1. Rb2PdSe2 in #71: HSE12s theoretical widest gap near the Fermi level 1.843 eV, theoretical gap between filled and empty levels 1.843 eV
2. tetragonal perovskite SrHfO3: HSEsol theoretical widest gap near the Fermi level 5.527 eV, theoretical gap between filled and empty levels 5.527 eV [experiment: SrHfO3 (cubic perovskite, Pm-3m): band gap 6.1 eV]
3. Ge15Si in #42: hybrid DFT (HSE06) theoretical widest gap near the Fermi level 0.807 eV, theoretical gap between filled and empty levels 0.807 eV
4. Pb2SSe in #99, Au_{Pb} defect (next to 4 S and 2 Se), 12.5% Au substitution: hybrid DFT (HSE06) theoretical widest gap near the Fermi level 0.652 eV, theoretical gap between filled and empty levels 0.000 eV [experiment: undoped PbS0.5Se0.5 (alloy, Fm-3m): band gap 0.33 eV (300 K)]
5. TiSi2-type RuAl2, substitutional bismuth impurity at the aluminum site, 1 in 16: DFT-PBEsol theoretical widest gap near the Fermi level 0.268 eV, theoretical gap between filled and empty levels 0.000 eV [experiment: undoped RuAl2 (Fddd): band gap 0.3 eV (polycrystal, 95% dense, Arrhenius fit of resistivity above 500 K)]
6. chalcopyrite MgSiP2 in #122, Ni_{Si} defect, 1 out of 16: hybrid DFT (HSE06) theoretical widest gap near the Fermi level 0.583 eV, net spin moment of the cell 2 μB, largest spin moment on one atom 1.005 μB [experiment: undoped MgSiP2 (chalcopyrite, I-42d): band gap 2.03 eV (298 K, pseudodirect, E perpendicular to c, photoconductivity)]
7. Si9C in #82, H_{i}^{×} defect, cell size N_atoms = 30: hybrid DFT (HSE06) theoretical widest gap near the Fermi level 1.268 eV, theoretical gap between filled and empty levels 0.000 eV
8. MgVO3 in Cmcm, Se substituting for O (2-fold site), 1 in 18: hybrid DFT (HSE06) theoretical widest gap near the Fermi level 3.246 eV, theoretical gap between filled and empty levels 3.246 eV, net spin moment of the cell 6 μB, largest spin moment on one atom 0.951 μB
9. trirutile MgBi2O6, As_{Bi} defect, 12.5% As substitution: hybrid DFT (HSE06) theoretical widest gap near the Fermi level 1.185 eV, theoretical gap between filled and empty levels 1.185 eV [experiment: MgBi2O6 (P42/mnm): optical gap 1.8 eV (at an unstated temperature, on a degenerate n-type polycrystal)]
10. post-perovskite MgGeO3, In_{Ge} defect, 25% In substitution: HSE12s (remark: doubtful: the run may have ended in a false, metastable or unconverged electronic or spin state) theoretical widest gap near the Fermi level 3.539 eV, theoretical gap between filled and empty levels 0.000 eV [experiment: undoped MgGeO3 (Pbca): optical gap 5.68 eV (polycrystal, 295 K, diffuse reflectance)]
11. Cd2HgZnTe4 in #6, Hg_{Te}^{×} defect (next to 1 Cd, 1 Hg and 2 Zn), cell size N_atoms = 32: DSH theoretical widest gap near the Fermi level 1.351 eV, theoretical gap between filled and empty levels 1.351 eV
12. Pb3SnS4 in #31, Sn_{Pb}^{×} defect (site 1 of 2), cell size N_atoms = 32: GW (G0W0@r2SCAN) theoretical widest gap near the Fermi level 1.028 eV, theoretical gap between filled and empty levels 1.028 eV
13. Pb4Cd3SnSe8 in Pm, neutral Se vacancy (site 5 of 8), 32-atom cell: hybrid DFT (HSE06) theoretical widest gap near the Fermi level 0.816 eV, theoretical gap between filled and empty levels 0.816 eV
14. V3GaO8 in #8, Ti_{V} defect (site 1 of 3), 11.1% Ti substitution: hybrid DFT (HSE06) (remark: doubtful: the cells may differ in a second way, such as a distortion that only some of them made, so their differences needn't come from the stated change) theoretical widest gap near the Fermi level 1.646 eV, theoretical gap between filled and empty levels 1.646 eV
15. AgVF6 in #148, Hg_{Ag} defect, 1 out of 4: r2SCAN+rVV10 theoretical widest gap near the Fermi level 0.464 eV, theoretical gap between filled and empty levels 0.000 eV
16. Cd3In2GeO8 in #8: hybrid DFT (HSE06) theoretical widest gap near the Fermi level 1.805 eV, theoretical gap between filled and empty levels 1.805 eV
17. ScInSe2 in #160, As_{Se} defect (site 1 of 2), 1 out of 26: DFT (r2SCAN) theoretical widest gap near the Fermi level 0.266 eV, theoretical gap between filled and empty levels 0.000 eV
18. CsSiTe3 in Cc, I substituting for Te (site 2 of 6), 1 in 24: hybrid DFT (HSE06) theoretical widest gap near the Fermi level 0.911 eV, theoretical gap between filled and empty levels 0.911 eV, net spin moment of the cell 1 μB, largest spin moment on one atom 0.246 μB
19. CuPN2 in I-42d, Be substituting for Cu, 1 in 8: DFT-PBEsol theoretical widest gap near the Fermi level 1.397 eV, theoretical gap between filled and empty levels 0.000 eV
20. InAl7N8 in #8: hybrid DFT (HSE06) theoretical widest gap near the Fermi level 4.529 eV, theoretical gap between filled and empty levels 4.529 eV
21. TiO2(B): DD-RSH-CAM theoretical widest gap near the Fermi level 5.600 eV, theoretical gap between filled and empty levels 5.600 eV [experiment: band gap 3.0 eV (TiO2 (B), n-type)]
22. InSbSe, 2D slab: DFT (LDA) theoretical widest gap near the Fermi level 1.163 eV, theoretical gap between filled and empty levels 1.163 eV
23. Ba3Y4O9 in #146, Eu_{Y} defect (site 2 of 4), 1 out of 8: SCAN+rVV10 theoretical widest gap near the Fermi level 3.067 eV, theoretical gap between filled and empty levels 0.000 eV [experiment: undoped Ba3Y4O9 (R3): band gap 5.59 eV (powder, diffuse reflectance)]
24. kesterite-type Cu2ZnGeS4, Au_{Zn} defect, 1 out of 4: hybrid DFT (HSE06) theoretical widest gap near the Fermi level 1.577 eV, theoretical gap between filled and empty levels 0.000 eV [experiment: undoped Cu2ZnGeS4 (kesterite, I-4): band gap 1.85 eV (direct)]